Task: estimate the PET-MAD-S 1.6 (machine-learned potential) result for tetragonal HfMoO₅ [No. 107].
Answer: V/N 19.0 A^3/atom

Task: estimate the PBE result for rhombohedral ordered PbS₀.₅Se₀.₅ [No. 166].
Answer: V/N 28.4 A^3/atom

Q: What does optB88-vdW give for tetragonal CuSnO₂ [No. 99] (remark: doubtful: it relaxed to a cell whose proportions differ from the given one's by over 8%)?
A: The V/N is 15.4 A^3/atom.

Task: estimate the PBE result for tetragonal LiHg₂Si₂ [No. 127].
Answer: V/N 19.9 A^3/atom

Q: What does EAM (force field) give for tetragonal TiTaAgCu₂ [No. 107]?
A: The V/N is 15.3 A^3/atom.

Q: What does PET-OMAD-S+D3(BJ) (machine-learned potential) give for Cu2O [Pn-3m] (+1.5% biaxial strain in the (001) plane)?
A: The V/N is 12.2 A^3/atom.
Experiment gives unstrained Cu2O (Pn-3m) a volume of 12.97 Å³/atom (diffraction).

Task: estimate the MACE-MPA-0 (machine-learned potential) result for M'-YTaO4 [P2/c].
Answer: V/N 12.7 A^3/atom
When it is measured, the volume is 12.25 Å³/atom (diffraction).

Q: What does PBE give for trigonal CuGaSSe [No. 156] (biaxial ε_∥ = -1%, (112̄0) plane)?
A: The V/N is 21.3 A^3/atom.

Q: What does PBE give for hexagonal TiMoN₂ [No. 187]?
A: The V/N is 9.8 A^3/atom.

Task: estimate the PBEsol result for NaCl-type ZrP (pressure: 2.5 GPa).
Answer: V/N 17.6 A^3/atom
Experimentally, ZrP (Fm-3m) at ambient pressure has a volume of 18.30 Å³/atom (diffraction).

Task: estimate the PBE result for tetragonal BaSrTi₂O₆ [No. 123] (+0.75% uniaxial strain parallel to [001]).
Answer: V/N 12.7 A^3/atom

Task: estimate the r2SCAN result for KBiZr2O6 [Fm-3m] (remark: doubtful).
Answer: V/N 14.1 A^3/atom